Computed values

NiCuIn (Amm2) | hybrid DFT (HSE06) | lowest optical-branch frequency at the BZ center (negative for an imaginary mode): 49.15 cm^-1
CuSc4AlTe8 (P-42m), on the lattice of CuIn4AlTe8 | hybrid DFT (HSE06) | lowest optical-branch frequency at the BZ center (negative for an imaginary mode): 14.32 cm^-1
PbBrI (P21/m), +2% biaxial strain in the (100) plane | r²SCAN+rVV10 (remark: without LO-TO splitting) | highest Γ-point phonon frequency: 118 cm^-1
Li2GeSSe2 (Imm2) | hybrid DFT (HSE06) | theoretical energy band gap: 1.21 eV
NaCuHgSiS4 (I-4) | DFT (r2SCAN) | lowest optical-branch frequency at the BZ center (negative for an imaginary mode): 43.18 cm^-1
Si3Ge2Sn (I-4m2) | PET-OMat-S (machine-learned potential) | lowest optical-branch frequency at the BZ center (negative for an imaginary mode): 64.64 cm^-1
CrTe2 (chromium ditelluride) (Pa-3) | DFT (r2SCAN) | D(E) averaged from about 0.4 eV below to about 0.4 eV above EF: 0.674 states/eV per atom | spin polarization ratio near the Fermi energy: 6.17 % | max. Γ phonon freq. (computed cell): 208.0 cm^-1 | largest atomic spin magnetic moment: 3.458 μ_B
NbRhSn (F-43m), +0.75% uniaxial deformation along [111] | hybrid DFT (HSE06) | theoretical lowest direct band-gap energy E_dir: 1.523 eV
PdAuAgIn (I-4m2), under biaxial strain of -3.6% in the (100) plane, other dimensions fixed | HISS | theoretical energy band gap: 0.00 eV
Ga3NO3 (R-3m) | DFT (PBEsol) | V/N: 10.3 A^3/atom
Ta2Se (P4/nmm), under uniaxial strain of +2.4% in the [100] direction, other dimensions fixed | HSE06+D3(BJ) | lowest optical-branch frequency at the BZ center (negative for an imaginary mode): 47.17 cm^-1
NiO (nickel monoxide) (R-3m), -1% uniaxial deformation along [1-100] | PET-OMat-S (machine-learned potential) | V/N: 9.4 A^3/atom [measured: unstrained NiO (Fm-3m): volume 9.12 Å³/atom (diffraction)]
cubic Laves phase NbCo2, +1% uniaxial deformation along [111] | DFT-LDA | D(E) averaged from about 0.2 eV below to about 0.2 eV above EF: 1.533 states/eV per atom | elastic strain energy: 1.395 meV/atom | stress along the uniaxial loading direction (positive for tension): 3.700 GPa
Sc6Al2CN (Fm-3m), +1.2% uniaxial deformation along [111] | DFT (PBEsol) | V/N: 17.4 A^3/atom
ordered MgSe0.25Te0.75 (I-42m), under biaxial strain of +1.6% in the (001) plane, other dimensions fixed | DD-RSH-CAM+SOC | theoretical energy band gap: 3.30 eV
Ge5Si (P21) | GFN1-xTB (tight binding) | Debye temperature (elastic): 327.9 K